Compound, Space group, System, Method, Remark, Electron work function [eV], expt.
Zr3TaSe8, P2/m, "atomically thin sheet, 2 layers", PBE+D3(BJ), -, 5.08, -
VSnS3Se, P2_1/m, "atomically thin sheet, 1 layer", r2SCAN+rVV10, doubtful, 5.95, -
Pt2Al3(0001) surface, P-3m1, 5.2 Å film, optB86b-vdW, -, 4.55, -
Ta4N5, I4/m, "(001) surface, 6.4 Å film", r2SCAN, -, 2.70, -
CsCl-type nickel monoaluminide(110) surface, -, 10.1 Å film, PBEsol, -, 4.82, "work function 4.8 eV (single crystal, (110) face)"
fcc iridium(110) surface, -, 4.1 Å film, r2SCAN, -, 4.76, "work function 5.42 eV (single crystal, (110) face, recommended value from a review of measurements)"
NiO, Fm-3m, "(110) surface, 7.3 Å film", PBEsol, doubtful, 4.65, "NiO (NaCl type, Fm-3m): work function 5.55 eV"
NiAs-type PtSn(10-10) surface, -, 3.6 Å film, optB88-vdW, -, 4.51, -